PET-OMat-S (machine-learned potential) predicts that GaIn3Ca2Te8 [Pm] (remark: without LO-TO splitting) has a highest-frequency Γ mode without LO–TO splitting of 204 cm^-1.
SevenNet-0 (machine-learned potential) gives Mo2Ta3 [R-3m] (remark: without LO-TO splitting) a highest-frequency Γ mode without LO–TO splitting of 161 cm^-1.
PET-OMat-S (machine-learned potential) gives ordered Ge0.875Si0.125 [R3m] (remark: without LO-TO splitting) a highest-frequency Γ mode without LO–TO splitting of 377 cm^-1.
PBEsol gives Ca4AsP11 [P1] (+2% biaxial strain in the (100) plane, other dimensions held) (remark: without LO-TO splitting) a highest-frequency Γ mode without LO–TO splitting of 448 cm^-1.
r²SCAN gives Sc2YLi3S3Te3 [P31m] (biaxially strained by -0.8% in the (10-10) plane) (remark: without LO-TO splitting) a highest-frequency Γ mode without LO–TO splitting of 400 cm^-1.
PBEsol predicts that SnNaSb [R3m] (remark: doubtful; without LO-TO splitting) has a highest-frequency Γ mode without LO–TO splitting of 176 cm^-1.
PBEsol predicts that YGaAl3N5 [Imm2] (+1.5% biaxial strain in the (100) plane, other dimensions held) (remark: without LO-TO splitting) has a highest-frequency Γ mode without LO–TO splitting of 749 cm^-1.
PET-OMat-S (machine-learned potential) predicts that Fe2CuAl3 [P4/mmm] (+1.5% uniaxial strain along [110]) (remark: without LO-TO splitting) has a highest-frequency Γ mode without LO–TO splitting of 372 cm^-1.
r²SCAN predicts that La2TiNbGe2 [P-4m2] (+2% biaxial strain in the (001) plane) (remark: without LO-TO splitting) has a highest-frequency Γ mode without LO–TO splitting of 239 cm^-1.
PET-OMat-S (machine-learned potential) predicts that Co2IrNb [P4/mmm] (biaxially strained by +1.6% in the (110) plane, cell otherwise fixed) (remark: without LO-TO splitting) has a highest-frequency Γ mode without LO–TO splitting of 209 cm^-1.
PBEsol gives Cd3MgSTe3 [Amm2] (at the lattice parameters of MgZn3STe3) (remark: without LO-TO splitting) a highest-frequency Γ mode without LO–TO splitting of 352 cm^-1.
SevenNet-l3i5 (machine-learned potential) predicts that CdSnSeTe [Pm] (at the lattice parameters of SnGeSeTe) (remark: without LO-TO splitting) has a highest-frequency Γ mode without LO–TO splitting of 124 cm^-1.
r²SCAN gives CuNiIr [P3m1] (at the lattice parameters of CoNiCu) (remark: without LO-TO splitting) a highest-frequency Γ mode without LO–TO splitting of 326 cm^-1.
SevenNet-0 (machine-learned potential) gives NiCo5Pd2Ge4 [Fmm2] (remark: without LO-TO splitting) a highest-frequency Γ mode without LO–TO splitting of 325 cm^-1.
r²SCAN+D3(BJ) gives PtTiNbSe6 [P3m1] (remark: without LO-TO splitting) a highest-frequency Γ mode without LO–TO splitting of 310 cm^-1.
PET-OMat-S (machine-learned potential) predicts that ZnZr2Si2 [C2/c] (remark: without LO-TO splitting) has a highest-frequency Γ mode without LO–TO splitting of 396 cm^-1.
HISS predicts that ZnMoO4 [P21/c] (remark: without LO-TO splitting) has a highest-frequency Γ mode without LO–TO splitting of 1075 cm^-1. In experiments on ZnMoO4 (P2/c), the highest zone-centre phonon is 878 cm⁻¹ (powder, FT-Raman).
PBEsol predicts that Sn3N4 [Pnma] (remark: without LO-TO splitting) has a highest-frequency Γ mode without LO–TO splitting of 717 cm^-1.
PBEsol predicts that Ti3HfCN [Amm2] (remark: without LO-TO splitting) has a highest-frequency Γ mode without LO–TO splitting of 681 cm^-1.
HSE06 predicts that In2PdLaSi [Imm2] (remark: without LO-TO splitting) has a highest-frequency Γ mode without LO–TO splitting of 324 cm^-1.
SevenNet-0 (machine-learned potential) predicts that Ru3Nb2La [P4/mmm] (biaxially strained by +2.4% in the (100) plane) (remark: without LO-TO splitting) has a highest-frequency Γ mode without LO–TO splitting of 194 cm^-1.
r²SCAN gives Mn3VNb2 [P4/mmm] (biaxially strained by +3% in the (110) plane, cell otherwise fixed) (remark: without LO-TO splitting) a highest-frequency Γ mode without LO–TO splitting of 315 cm^-1.
HSE06 gives AgZrHf2N [P4/mmm] (remark: without LO-TO splitting) a highest-frequency Γ mode without LO–TO splitting of 589 cm^-1.
r²SCAN predicts that ThCaLi2Te4 [P2/m] (remark: without LO-TO splitting) has a highest-frequency Γ mode without LO–TO splitting of 228 cm^-1.